With PET-MAD-S 1.6 (machine-learned potential), we obtain for ordered CsSr0.5Ca0.5Cl3 in Fm-3m, cubic (remark: without LO-TO splitting) a maximum zone-center phonon frequency (no LO-TO splitting) of 270 cm⁻¹.
With DSH, we obtain for CaMgF4 in I41/a, tetragonal a theoretical min. direct gap of 13.34 eV.
Calculations on HfSb2 in I4/mmm with PBEsol yield an electron-phonon resistivity at 300 K of 13.1 uOhm cm.
With PBEsol, we obtain for wurtzite InAs an elastic tensor component C44 of 21.40 GPa, a ν_VRH of 0.298, an estimated Vickers hardness (empirical correlation) of 3.903 GPa, a longitudinal acoustic velocity (polycrystalline average) of 4.013 km s⁻¹, a transverse wave speed cT in a polycrystalline solid of 2.153 km s⁻¹ and a Debye temperature ΘD from the average sound velocity of 235.0 K. As measured, InAs (F-43m) has a Poisson's ratio of 0.3, a longitudinal speed of sound of 4.28 km/s and a transverse speed of sound of 2.35 km/s. As measured, InAs (sphalerite, F-43m) has a Debye temperature of 249 K. As measured, InAs (zincblende, F-43m) has a Knoop hardness of 374 kgf/mm², or 3.67 GPa (25 g load).
With HSE06, we obtain for Sr3SiO5 in P-43m a mean atomic volume of 15.8 Å³ per atom. Experiment gives Sr3SiO5 (P4/ncc) a volume of 14.45 Å³/atom (diffraction).
Calculations on CsK2As in Fm-3m (on the lattice of CsK2Sb) with TM yield a theoretical bandgap energy of 0.69 eV.
Calculations on TiPtSi in F-43m, cubic (+1% biaxial strain in (001), no Poisson relaxation) with HSE06 yield a theoretical bandgap energy of 1.57 eV.
Calculations on ordered Ti0.75Zr0.25 in P-6m2, hexagonal (in the unit cell of Sc3Zr) with HISS+SOC yield a DOS within ~0.2 eV of EF of 0.838 states/eV per atom and a mean Fermi velocity ⟨vF⟩ of 3.167 10⁵ m/s.
Calculations on CaY2InC in P4/mmm, tetragonal with r2SCAN (remark: doubtful) yield a Drude plasma frequency for light polarized along c of 2.105 eV and a ρ0λ along c of 26.71 10⁻¹⁶ Ω m².
With MACE-MPA-0 (machine-learned potential), we obtain for Sc4La3GaO12 in P-1 a mean atomic volume of 14.0 Å³ per atom.
With PET-OMat-S (machine-learned potential), we obtain for YTi2N3 in P-3m1, trigonal (in the unit cell of YHf2N3) a wavenumber of the lowest-lying optical phonon at the Brillouin zone centre (negative if imaginary) of 98.87 cm⁻¹.
With r2SCAN, we obtain for Ga4NAs3 in Pmm2 a DOS within ~0.2 eV of EF of 0.019 states/eV per atom.
Calculations on Zr2Hf3Ir in R-3m, rhombohedral with HSE06 (remark: without LO-TO splitting) yield a maximum zone-center phonon frequency (no LO-TO splitting) of 207 cm⁻¹.
Calculations on TaNi6Sn in P4/mmm, tetragonal with r²SCAN+rVV10 yield an E_f of -0.25 eV/atom.
Calculations on TaVAl in Imma with WC yield a DOS within ~0.2 eV of EF of 0.817 states/eV per atom.
With r2SCAN, we obtain for BaSrPdAg in F-43m, cubic a dimensionless electron–phonon coupling λel-ph of 0.399 and an electron mean free path (EMFP) at room temperature of 6.843 nm.